Crystal	Symmetry	System	Functional	Result	measured
hexagonal MnS (manganese(II) sulfide)	P63/mmc	-	WC	total density of states (TDOS) at E_F 0.086 states/eV per atom; largest local spin magnetic moment μ_spin 3.676 Bohr magnetons	MnS (α, Fm-3m): ordered moment 5 μB (for Mn, low temperature, neutron diffraction)
face-centered cubic platinum	-	-	GFN1-xTB (tight binding)	average volume per atom 17.3 A^3/atom	volume 15.08 Å³/atom (diffraction)
monoclinic Li5Ni3As4O16	Pm	-	PBE+U	total magnetic moment per atom 0.18 μB/atom	-
Mg2Zn3O5	Cm	+2.4% biaxial strain in the (001) plane	r²SCAN	reciprocal of the direction-averaged inverse hole effective mass 0.999 m_0; energy difference ΔE with respect to the unstrained lattice 6.052 meV/atom; average in-plane stress (tensile positive) 3.315 GPa	-